DFT results

Ge3Si [P-6m2], +2% uniaxial strain along [0001] / PBEsol (remark: doubtful: the gap is so narrow that the bands may be crossed or inverted) / theoretical energy band gap 0.0 eV
YFe₂Si₂ [I4/mmm] / PW91 / theoretical energy band gap 0.0 eV
W₄Hf₃Si₅ [Cm], +1.5% equibiaxial strain in (001) / PBE / theoretical energy band gap 0.0 eV
ordered Mg₀.₅Zn₀.₅Se [P3m1], -0.8% equibiaxial strain in (0001) / PBE0@PBE / theoretical energy band gap 3.4 eV
NiZrO₃ [R3c] / HSE06 / theoretical energy band gap 5.1 eV
antimony trisulfide (Sb₂S₃) [Pnma], uniaxial strain ∥ [010]: -0.75% / PBE+D3(BJ) / theoretical energy band gap 1.2 eV [expt.: unstrained Sb2S3 (Pnma): band gap = 1.62 eV]
chalcopyrite ZnGeAs2 [I-42d], +1.5% biaxial strain in the (001) plane / HSE03 / theoretical energy band gap 0.7 eV [expt.: unstrained ZnGeAs2 (chalcopyrite, I-42d): band gap = 1.15 eV (at Γ)]
LaBa₂NbO₆ [P4/mmm] / r²SCAN / theoretical energy band gap 0.0 eV
ordered Mg₀.₅Zn₀.₅Cl₂ [P2/m] / HSE06@PBE / theoretical energy band gap 5.7 eV
Ta4MoC5 [R-3m] / PBEsol / theoretical energy band gap 0.0 eV
europium titanate (EuTiO₃) [I4/mcm], +2.4% equibiaxial strain in (001) / LDA / theoretical energy band gap 0.0 eV
GeSiO4 [Cmmm] / GW (G0W0@PBE) / theoretical energy band gap 5.2 eV
Rb2AgSbCl6 [Fm-3m] / TPSS / theoretical energy band gap 1.4 eV
HfSeTe [P2/m], +1.2% uniaxial strain along [100] / PBE0 / theoretical energy band gap 0.0 eV
Re₃B [Cmcm], at 8 gigapascals / PBE / theoretical energy band gap 0.0 eV [expt.: Re3B (Cmcm) at ambient pressure: band gap = 0 eV (a metal, no gap)]
Ti₃MoSi₈ [C222], -1% equibiaxial strain in (001) / PBE / theoretical energy band gap 0.0 eV
In4Te2SeS, sheet, +0.75% uniaxial strain along a shortest lattice vector / r2SCAN+rVV10 / theoretical energy band gap 1.3 eV
Sb2ScAlO6 [Pmm2], on the lattice of Sb2TiAlO6 / LDA (remark: doubtful: it relaxed to a cell whose proportions differ from the given one's by over 8%) / theoretical energy band gap 0.6 eV
BaTeSe [Fmmm], -0.5% equibiaxial strain in (010) / PBEsol / theoretical energy band gap 0.3 eV
Si₄GeC₂Sn [Pm], Pm configuration, 57% heteroatomic pairs / PBEsol / theoretical energy band gap 0.0 eV
CuAlTi₂O₆ [R3], -0.75% equibiaxial strain in (0001) / HSE06 / theoretical energy band gap 2.2 eV
WPb₂ [P6₂22], +2% equibiaxial strain in (0001) / PBE / theoretical energy band gap 0.0 eV
TiSeTe, isolated sheet / r²SCAN / theoretical energy band gap 0.0 eV
r-BN [R3m] / rVV10 / theoretical energy band gap 4.1 eV [expt.: optical gap = 5.95 eV (3-layer polytype, 8 K, micro-photoluminescence)]
SrTiO3 [Imma] / LDA / theoretical energy band gap 1.8 eV [expt.: SrTiO3 (perovskite): band gap = 3.2 eV (n-type anode, band-gap light photon energy)]
InGa₅As₆ [Pmm2] / HSE06@PBE / theoretical energy band gap 1.0 eV
paraguanajuatite (bismuth selenide), +2% equibiaxial strain in (0001) / HSE06 / theoretical energy band gap 0.4 eV [expt.: unstrained Bi2Se3 (rhombohedral, R-3m): band gap = 0.3 eV (single crystal)]
WReTe4 [P-6m2], at 0.5 GPa / HSEsol / theoretical energy band gap 0.0 eV
InGaSSe [R3m] / LDA / theoretical energy band gap 0.5 eV
Mn2CoNi [Pmmm], +1.2% biaxial strain in the (010) plane / PBE / theoretical energy band gap 0.0 eV
tungsten triselenide (WSe₃) [P4/mbm], +1.5% equibiaxial strain in (001) / HSE06@PBE / theoretical energy band gap 1.0 eV
K₂TiWO₆ [P4/mmm] / HSE03 / theoretical energy band gap 0.0 eV